DFT results

formula & space group & experiment & theory & remark & formation energy per atom [eV atom⁻¹] \\
\hline
Hf$_2$ZrN & Immm, no. 71 & - & r2SCAN+SOC & - & -0.98 \\
Hg$_5$S$_3$Te$_2$ & R3m, no. 160 & - & r2SCAN & - & -0.18 \\
La2Cu2SbP & P-6m2 & - & r2SCAN & - & -0.96 \\
antiperovskite Mn3CuN & Pm-3m & - & HSE06 & not the ground state & -0.20 \\
NaPH2 & Imm2 & - & SOGGA & - & -0.16 \\
VPt$_2$ & I4/mmm, no. 139 & VPt2 (Immm): formation enthalpy = -111.6 kJ/mol (direct synthesis calorimetry at 1473 K) & LDA & - & -0.42 \\
LaZn$_4$Ag$_2$ & I4/mmm, no. 139 & - & SCAN & doubtful: it includes the strain energy of another functional's geometry & -0.25 \\
Hg$_5$SeTe$_4$ & I$\bar{4}$, no. 82 & - & PBEsol & - & -0.16 \\